{"compound": "β-quartz silicon dioxide", "system": "under biaxial strain of +1% in the (0001) plane", "method": "optB88-vdW", "average electron effective mass [mₑ]": 0.53, "measured": "SiO2 (amorphous): electron mass 0.5 m_e (film, tunnelling effective mass, thermally grown thin oxide, Fowler-Nordheim tunnelling)"}
{"compound": "SnGeSb4Te8", "space_group": "C2/m, No. 12", "system": "under biaxial strain of -2.4% in the (100) plane", "method": "DFT (LDA)", "DOS within ~0.4 eV of E_F [states/eV per atom]": 0.435}
{"compound": "MoTiSi2", "space_group": "P2_1/m, No. 11", "method": "MACE-MPA-0 (machine-learned potential)", "remark": "doubtful: it relaxed to a cell whose proportions differ from the given one's by over 8%", "formation energy per atom [eV per atom]": -0.52}
{"compound": "AlB2-type tantalum diboride", "space_group": "P6/mmm, No. 191", "method": "DFT-PBE", "unit-cell edge length a [Å]": 3.099, "lattice constant c [Å]": 3.330, "volumetric mass density [g cm⁻³]": 12.15, "mean distance to the closest neighbouring atom [Å]": 2.007, "measured": "a = 3.078, c = 3.265 Å (AlB2 type), density 12.58 g/cm³"}
{"compound": "wurtzite AlP", "space_group": "P63mc", "system": "+1% uniaxial strain along [11-20]", "method": "DFT-PBE", "calculated band gap [eV]": 1.82, "measured": "unstrained AlP (F-43m): band gap 2.45 eV (300 K, indirect absorption edge)"}
{"compound": "Ir4WNb3Si4", "space_group": "Pm, No. 6", "method": "MACE-MPA-0 (machine-learned potential)", "remark": "without LO-TO splitting", "maximum zone-center phonon frequency (no LO-TO splitting) [1/cm]": 396}
{"compound": "GaInS2", "space_group": "P-3m1, No. 164", "method": "PBE+D3(BJ)", "bulk modulus B [GPa]": 31}
{"compound": "FeLiC2O6", "space_group": "R32, No. 155", "system": "uniaxially strained by +1.5% along [0001], zero transverse strain", "method": "PBE+U", "largest on-site spin moment [μ_B]": 4.221}
{"compound": "CaCu5-type Cu5La", "space_group": "P6/mmm, No. 191", "method": "DFT-PBEsol", "formation energy per atom [eV per atom]": -0.14, "measured": "formation enthalpy -75.7 kJ/mol (298 K)"}
{"compound": "FeMnBr4", "system": "atomically thin sheet, uniaxially strained in-plane by +4%, normal to a shortest lattice vector", "method": "MACE-MPA-0 (machine-learned potential)", "elastic strain energy [meV per atom]": 5.372, "2D uniaxial stress σ (positive in tension) [N/m]": 0.983}
{"compound": "Si2N2O", "space_group": "Cmc21", "system": "+2% uniaxial strain along [100]", "method": "PET-OMat-S (machine-learned potential)", "lowest Γ-point phonon frequency excluding acoustic modes (imaginary reported as negative) [1/cm]": 177.1}
{"compound": "CuAu-type GaInAs2", "method": "DFT-PBE", "remark": "doubtful", "VRH shear modulus G [GPa]": 28.91, "Young's modulus E in the Hill approximation [GPa]": 73.53, "second-order elastic constant C11 [GPa]": 93.59, "second-order elastic constant C12 [GPa]": 27.04, "second-order elastic constant C13 [GPa]": 39.54, "second-order elastic constant C33 [GPa]": 83.58}
{"compound": "GeSi3", "space_group": "P2/m, No. 10", "system": "under biaxial strain of -1.6% in the (100) plane", "method": "DFT-PBEsol", "remark": "without LO-TO splitting", "maximum zone-center phonon frequency (no LO-TO splitting) [1/cm]": 508, "measured": "Si0.75Ge0.25 (diamond-type random alloy, Fd-3m): highest zone-centre phonon 502 cm⁻¹ (film, 300 K, Raman scattering)"}
{"compound": "beta-disodium disulfide", "space_group": "P6_3/mmc, No. 194", "method": "DFT-PBEsol", "calculated minimum vertical band gap [eV]": 1.183}
{"compound": "AgInTe2", "space_group": "P4/mmm", "method": "PET-MAD-S 1.6 (machine-learned potential)", "VRH shear modulus G [GPa]": 24.56, "Young's modulus E in the Hill approximation [GPa]": 63.32, "energy difference ΔE with respect to the I-42d phase [meV per atom]": 145.4, "isotropic Poisson ratio (VRH)": 0.289, "speed of sound (longitudinal, polycrystalline) [km/s]": 3.373, "polycrystalline transverse sound velocity [km/s]": 1.838, "measured": "AgInTe2 (I-42d): longitudinal speed of sound 3.125 km/s (polycrystal, 295 K, ultrasonic pulse-echo), transverse speed of sound 1.5 km/s (at room temperature, by ultrasonic pulse-echo, on a polycrystal)"}
{"compound": "AlGaSc2O6", "space_group": "P-6m2, No. 187", "system": "under biaxial strain of -3% in the (0001) plane", "method": "DFT-HSE06", "calculated band gap [eV]": 5.40}
{"compound": "CdCu", "space_group": "Pm-3m, No. 221", "system": "under biaxial strain of +0.5% in the (001) plane", "method": "DFT-r2SCAN", "lowest Γ-point phonon frequency excluding acoustic modes (imaginary reported as negative) [1/cm]": 159.9}
{"compound": "SnZrHfS6", "space_group": "P3m1, No. 156", "system": "under biaxial strain of +1.5% in the (0001) plane", "method": "HSE06@PBE", "calculated minimum vertical band gap [eV]": 2.586}
{"compound": "VHgTl5O6", "space_group": "P-31c, No. 163", "method": "PBE+U", "V/N [A^3/atom]": 18.0}
{"compound": "Al2In3P5", "space_group": "R3m, No. 160", "method": "DFT-PBE", "bulk modulus B [GPa]": 68}
{"compound": "FeBi2ScO6", "space_group": "R3, No. 146", "method": "DFT-PBEsol", "net magnetization [μB per atom]": 0.50}
{"compound": "AuSbSn2O6", "space_group": "Pmm2, No. 25", "method": "HSE06@PBE", "calculated band gap [eV]": 1.48}
{"compound": "α-Si3N4", "space_group": "P31c", "method": "PET-OMat-S (machine-learned potential)", "V/N [A^3/atom]": 10.7, "measured": "volume 10.49 Å³/atom (diffraction)"}
{"compound": "GeSSe", "space_group": "P3m1, No. 156", "method": "PBE+D3(BJ)", "VRH shear modulus G [GPa]": 22.30, "Young's modulus E in the Hill approximation [GPa]": 56.37, "second-order elastic constant C11 [GPa]": 128.2, "second-order elastic constant C12 [GPa]": 42.61, "second-order elastic constant C13 [GPa]": 17.91, "second-order elastic constant C33 [GPa]": 32.81}